DFT results

- WP2 (space group P-6m2): DFT-PBEsol V/N 16 Å3/atom; vs measured: WP2 (Cmc21): volume 14.64 Å³/atom (diffraction)
- 2H-WS2 (space group P6_3/mmc, No. 194): rev-vdW-DF2 V/N 18 Å3/atom; vs measured: volume 17.68 Å³/atom (diffraction)
- MgNi2O4 (space group I41/a): SevenNet-0 (machine-learned potential) V/N 10 Å3/atom
- Pb2ZrTiO6 (space group P4mm): DFT-PBE V/N 14 Å3/atom
- BAl3N4 (space group P-43m, No. 215): DFT-PBEsol V/N 9 Å3/atom
- In9AlGa2Se12 (space group P31m, No. 157): PBE+D3(BJ) V/N 28 Å3/atom
- ordered BeSe0.5S0.5 (space group P-4m2, No. 115): LAK V/N 16 Å3/atom
- CaPt5 (space group P6/mmm): revPBE V/N 19 Å3/atom
- Pt3ZnS6 (space group Cmmm, No. 65): DFT-PBE V/N 19 Å3/atom
- ordered Ge0.75Si0.25 (space group Pmn2_1, No. 31): DFT-r2SCAN V/N 22 Å3/atom
- Th2Ga (space group I4/mcm, No. 140): r²SCAN+D4 V/N 27 Å3/atom; vs measured: volume 27.75 Å³/atom (diffraction)
- BiSbSeTe2 (space group C2/m, No. 12): PBE+D3(BJ) V/N 31 Å3/atom